zinc-blende BeSe (F-43m), chlorine replacing selenium, 1/27 substitution / PBEsol / lattice parameter a: 5.137 angstrom / average distance from the impurity site to the 4 nearest atoms: 2.338 angstrom / relative change in volume per atom: -0.285 %
TaMoS<sub>2</sub>Se<sub>2</sub>, free-standing 2D crystal / PBE / lattice parameter a: 3.345 angstrom / cell parameter along the b axis: 5.787 angstrom / separation of the outermost nuclei along the surface normal: 3.354 angstrom
Li<sub>2</sub>ZrMoO<sub>6</sub> (R3), cobalt replacing lithium (3-fold site), 1/8 substitution / PBE / lattice parameter a: 5.207 angstrom / cell length c: 14.10 angstrom / average distance from the impurity site to the 3 nearest atoms: 2.068 angstrom / relative change in volume per atom: -0.093 %
ZnSiCS (R3m) / PBE / lattice parameter a: 3.500 angstrom / cell length c: 18.79 angstrom
Cr<sub>4</sub>GaAlC<sub>2</sub> (P-6m2) / PBEsol / lattice parameter a: 2.821 angstrom / cell length c: 12.49 angstrom
hexagonal Laves phase YOs<sub>2</sub>, scandium replacing yttrium, Sc doping level: 8.33% / r2SCAN / lattice parameter a: 5.263 angstrom / cell length c: 8.893 angstrom / average distance from the impurity site to the 16 nearest atoms: 3.125 angstrom / relative change in volume per atom: -0.586 %
RuO2 (P42/mnm), F substituting for O, 1 in 16 / r2SCAN / lattice parameter a: 4.494 angstrom / cell length c: 3.119 angstrom / average distance from the impurity site to the 3 nearest atoms: 2.087 angstrom / relative change in volume per atom: 0.996 %
Ag<sub>5</sub>Pb<sub>2</sub>O<sub>6</sub> (P-31m), nitrogen replacing oxygen, N doping level: 5.56% / r2SCAN / lattice parameter a: 5.943 angstrom / cell length c: 6.449 angstrom / average distance from the impurity site to the 4 nearest atoms: 2.169 angstrom / relative change in volume per atom: -0.604 %
orthorhombic MoGe<sub>2</sub> / PBEsol / lattice parameter a: 6.323 angstrom / cell parameter along the b axis: 3.434 angstrom / cell length c: 8.550 angstrom / density ρ: 8.630 g/cm3 / average nearest-neighbor distance ⟨d<sub>NN</sub>⟩: 2.577 angstrom / shortest nearest-neighbor distance: 2.532 angstrom; vs experimental value: a = 6.343, b = 3.451, c = 8.582 Å (diffraction, on the paper's own axes); MoGe2 (β, MoSi2 type, I4/mmm): density = 8.91 g/cm³ (X-ray)
ReO<sub>3</sub> (P6<sub>3</sub>22), vanadium replacing rhenium, +1.5% biaxial strain in the (0001) plane, 1/6 doping / PBEsol / lattice parameter a: 4.920 angstrom / cell length c: 4.377 angstrom / average distance from the impurity site to the 6 nearest atoms: 1.888 angstrom / relative change in volume per atom: -0.471 %
CoAg<sub>2</sub>Sn<sub>2</sub> (P-6m2) / PBEsol / lattice parameter a: 4.417 angstrom / cell length c: 5.419 angstrom / density ρ: 9.287 g/cm3 / average nearest-neighbor distance ⟨d<sub>NN</sub>⟩: 2.638 angstrom / shortest nearest-neighbor distance: 2.550 angstrom
antiperovskite Ca3SnO (Pm-3m) / PBE / lattice parameter a: 4.842 angstrom / density ρ: 3.729 g/cm3 / average nearest-neighbor distance ⟨d<sub>NN</sub>⟩: 2.621 angstrom / average distance from Sn to its 12 nearest neighbors: 3.424 angstrom; vs experimental value: a = 4.83 Å (cubic antiperovskite)
HfPtSi (F-43m) / PBEsol / lattice parameter a: 6.036 angstrom
Ti<sub>3</sub>NbAl<sub>2</sub>C<sub>2</sub> (P3m1), nitrogen replacing carbon (next to 6 Ti), 1/8 substitution / PBE / lattice parameter a: 3.064 angstrom / cell length c: 13.80 angstrom / average distance from the impurity site to the 6 nearest atoms: 2.098 angstrom / relative change in volume per atom: -0.718 %
W<sub>3</sub>MoO<sub>12</sub> (P4), tantalum replacing tungsten (site 3 of 3), 1/6 substitution / PBE / lattice parameter a: 5.377 angstrom / cell length c: 8.026 angstrom / average distance from the impurity site to the 5 nearest atoms: 1.941 angstrom / relative change in volume per atom: 2.285 %
SnSi<sub>4</sub>Ge<sub>5</sub> (Cm) / PBEsol / lattice parameter a: 13.22 angstrom / cell parameter along the b axis: 3.996 angstrom / cell length c: 9.769 angstrom
theta-Al<sub>2</sub>O<sub>3</sub> / LDA / lattice parameter a: 11.71 angstrom / cell parameter along the b axis: 2.900 angstrom / cell length c: 5.600 angstrom; vs experimental value: a = 11.795, b = 2.91, c = 5.621 Å (powder, diffraction structure refinement, on the paper's own axes)
Sn4Ge7Si (P3m1) / r2SCAN / lattice parameter a: 4.201 angstrom / cell length c: 20.83 angstrom
W<sub>2</sub>SSe<sub>3</sub> (P3m1) / PBE+D3(BJ) / lattice parameter a: 3.245 angstrom / cell length c: 12.61 angstrom
NiPS<sub>3</sub>, free-standing 2D crystal / PBE (remark: not the ground state) / lattice parameter a: 5.839 angstrom / average nearest-neighbor distance ⟨d<sub>NN</sub>⟩: 2.139 angstrom / separation of the outermost nuclei along the surface normal: 3.054 angstrom / average S nearest-neighbor distance: 2.062 angstrom
zinc-blende SiGe (F-43m) / r2SCAN / lattice parameter a: 5.544 angstrom / density ρ: 3.926 g/cm3 / average nearest-neighbor distance ⟨d<sub>NN</sub>⟩: 2.401 angstrom / average distance from Ge to its 4 nearest neighbors: 2.401 angstrom
FeSi-type RuSi / PBE / lattice parameter a: 4.735 angstrom; vs experimental value: a = 4.703 Å (FeSi type)
BiAsSe<sub>2</sub>Te (R3m) / PBE+D3(BJ) / lattice parameter a: 4.043 angstrom / cell length c: 28.22 angstrom / density ρ: 7.101 g/cm3 / average nearest-neighbor distance ⟨d<sub>NN</sub>⟩: 2.807 angstrom / avg. interlayer spacing: 9.405 angstrom
BiSbSeTe<sub>2</sub> (P1) / PBE+D3(BJ) / lattice parameter a: 4.246 angstrom / cell parameter along the b axis: 7.354 angstrom / cell length c: 10.25 angstrom